First-principles data

ordered CdSe₀.₂₅Te₀.₇₅ in #160
functional: PBE
remark: doubtful: the gap is so narrow that the bands may be inverted
electron effective mass: 0.04 electron masses

rhodium germanide RhGe in #221, +4.5% shear strain between [110] and [001]
functional: PET-MAD-S 1.6 (machine-learned potential)
energy relative to the unstrained cell: 2.519 meV/atom
shear stress: 1.377 GPa

cadmium mercury telluride Cd₂HgTe₃ in #119, -0.8% biaxial strain in the (001) plane
functional: HSE06@PBE
remark: doubtful: the k-mesh, or the interpolation on it, may be too coarse
calculated smallest direct gap: 0.927 eV

Rh
functional: PBE
elastic constant C44: 179.1 GPa
Poisson's ratio (Hill average): 0.255
longitudinal speed of sound in a polycrystal: 6.108 km/s
transverse speed of sound in a polycrystal: 3.505 km/s
elastic Debye temperature: 479.1 K
experiment: C44 184 GPa (fcc, 300 K), Poisson's ratio 0.26 (fcc, 293 K), longitudinal speed of sound 6190 m/s, transverse speed of sound 3465 m/s (polycrystal, 293 K), Debye temperature 512 K (compiled low-temperature limit)

Si2CGe in P-4m2, +1% biaxial strain in the (001) plane
functional: r2SCAN
density of states within about 0.2 eV of the Fermi level: 0.086 states/eV per atom
energy relative to the unstrained cell: 2.032 meV/atom
mean in-plane stress, positive in tension: 2.290 GPa

ordered Sn₀.₄Si₀.₆C in #160
functional: r2SCAN
remark: doubtful: it includes the strain energy of another functional's geometry
formation energy: 0.69 eV per atom

ordered GaP₀.₅As₀.₅ in #8, +4.5% biaxial strain in the (001) plane
functional: LDA
remark: doubtful: the gap is so narrow that the bands may be crossed or inverted
calculated smallest direct gap: 0.059 eV
experiment: GaP0.5As0.5 (alloy, F-43m): smallest direct gap 2.04 eV (polycrystal, 1e+17 carriers per cm³, 300 K, electroreflectance)

magnesium cadmium tin oxide MgCd₂SnO₄ in #38
functional: MACE-MPA-0+D3(BJ) (machine-learned potential)
remark: doubtful: it relaxed to a cell whose proportions differ from the given one's by over 8%
bulk modulus: 76 GPa